Computed values

DFT (r2SCAN) run on Zr2AuIn2 in Fdd2 finished: atomic volume = 21 A^3/atom
r2SCAN+rVV10 run on Mg2MoSe3 in P-1, No. 2 finished: mass density = 5.12 g/cc, decomposition energy (negative if stable) = 36 meV/atom, atomization energy per atom = 4.09 eV atom⁻¹
DFT (r2SCAN) run on (011) chromium(II) sulfide surface in C2/c, No. 15 finished: surface energy per unit area = 0.7 J/m2
DFT (r2SCAN) run on (103) SrMn2Co2Ge3 surface in P4mm, No. 99 finished: surface energy per unit area = 0.9 J/m2
G₀W₀@r2SCAN (with r2SCAN's spin-orbit coupling added) run on Tl2SnS3 in Pnma, No. 62 finished: calculated direct bandgap Eg,dir (G0W0 with SOC) = 1.78 eV, smallest vertical gap minus band gap by single-shot GW including spin-orbit effects = 0.00 eV
DFT (r2SCAN) run on SrTiNb2N5 in Pm finished: ΔEf = -1.3 eV atom⁻¹
DFT (r2SCAN) run on LaV2Cu2 in P-3m1, No. 164 finished: mass density = 6.72 g/cc, decomposition energy (negative if stable) = 106 meV/atom, atomization energy per atom = 4.22 eV atom⁻¹, DOS(EF) = 0.77 per eV per atom
DFT (r2SCAN) run on CuSi3 in R-3m, No. 166 finished: ΔEf = 0.0 eV atom⁻¹
DFT (r2SCAN) run on Y2Be2ZrO7 in C2/c, No. 15 finished: ΔEf = -3.4 eV atom⁻¹
DFT (r2SCAN) run on tantalum arsenide in P63/mmc, No. 194 finished: atomic volume = 18 A^3/atom
DFT (r2SCAN) run on (001) Ruddlesden-Popper Ba2ZrO4 surface finished: IP = 3.9 eV
DFT (r2SCAN) run on CaCuNiTe3 in P1, No. 1 finished: atomic volume = 26 A^3/atom
hybrid DFT (HSE06) run on zinc-blende cadmium selenide finished: calculated direct gap Eg^dir = 1.52 eV, calculated E_gap with SO coupling = 1.39 eV [measured: band gap = 1.7 eV (zincblende, 300 K), band gap = 1.7 eV (sphalerite, 300 K, direct)]
r2SCAN+U run on anatase titanium dioxide in I41/amd, No. 141 finished: atomic volume = 11 A^3/atom [measured: volume = 11.17 Å³/atom (diffraction)]
hybrid DFT (HSE06) run on Zr3Pt4Sb4 in Pc, No. 7 finished: calculated band gap Eg = 1.2 eV
DFT (r2SCAN) run on Cd3RhO6 in R-3, No. 148 finished: ΔEf = -0.9 eV atom⁻¹
r2SCAN+rVV10 run on MgHg2Se3 in Imm2, No. 44 finished: mass density = 6.56 g/cc, decomposition energy (negative if stable) = 36 meV/atom, atomization energy per atom = 2.52 eV atom⁻¹
DFT (r2SCAN) run on Rb3Y2(AsO4)3 in R-3c, No. 167 finished: mass density = 4.05 g/cc, decomposition energy (negative if stable) = 35 meV/atom, atomization energy per atom = 4.96 eV atom⁻¹
r2SCAN+rVV10 run on Al2ZrS5 in C2/m, No. 12 finished: calculated band gap Eg = 1.0 eV
DFT (r2SCAN) run on ScNi4Si3 in Amm2 finished: ΔEf = -0.7 eV atom⁻¹
r2SCAN+rVV10 run on Ge3As6S in P21/m, No. 11 finished: mass density = 4.58 g/cc, decomposition energy (negative if stable) = 23 meV/atom, atomization energy per atom = 3.45 eV atom⁻¹
r2SCAN+rVV10, harmonic run on yttrium metaborate in P-1, No. 2 finished: r2SCAN frequency of the lowest optical mode at Γ (negative values denote imaginary frequencies) = 103 1/cm, largest vibrational wavenumber at the Brillouin-zone centre (r2SCAN, LO shift omitted) = 1461 1/cm, r2SCAN frequency of the softest cell-doubling mode (imaginary shown as negative) = 56 1/cm, r2SCAN most negative phonon frequency (0 if no imaginary modes) = 0 1/cm, highest r2SCAN phonon frequency = 1580 1/cm, avg. phonon freq. (DFT, r2SCAN) = 615 1/cm
PBEsol+DMFT at 600 K with a fixed double counting run on TiNb2Mn4Al in P4/mmm, No. 123, double counting: fixed, bands: pbesol, kelvin: 600 finished: relative DMFT spectral weight of the magnetic ions at the poorer gap edge (taken as 0 for no gap or a gap set by a wide band) = 0.00 %
hybrid DFT (HSE06) run on SnP2S6 in R3 finished: calculated direct gap Eg^dir = 2.40 eV
r2SCAN+U run on CsCuNi3O8 in P63/mmc finished: atomic volume = 15 A^3/atom
r2SCAN+rVV10 run on ScHf(CN2)2N in C2, No. 5 finished: atomic volume = 12 A^3/atom
r2SCAN+rVV10 run on AgAl2SbSe2 in I-4m2, No. 119 finished: net magnetization = 0.0 μB per atom
DFT (r2SCAN) run on FeSi in C2/m finished: K0 = 168 GPa [measured: FeSi (P213): bulk modulus = 178 GPa (X-ray diffraction in a diamond anvil cell)]
r2SCAN+rVV10 run on MnSi2Bi in P1, No. 1 finished: net magnetization = 0.0 μB per atom
DFT (r2SCAN) run on Zr2VBi in I4/mcm, No. 140 finished: mass density = 8.43 g/cc, decomposition energy (negative if stable) = 28 meV/atom, atomization energy per atom = 4.87 eV atom⁻¹, DOS(EF) = 0.86 per eV per atom
DFT-LDA run on Ti5Cu in Fd-3m finished: ΔEf = 0.1 eV atom⁻¹
DFT (r2SCAN) run on Ti2VAl in P4/mmm, No. 123 finished: mass density = 4.49 g/cc, atomization energy per atom = 4.67 eV atom⁻¹, DOS(EF) = 0.548 per eV per atom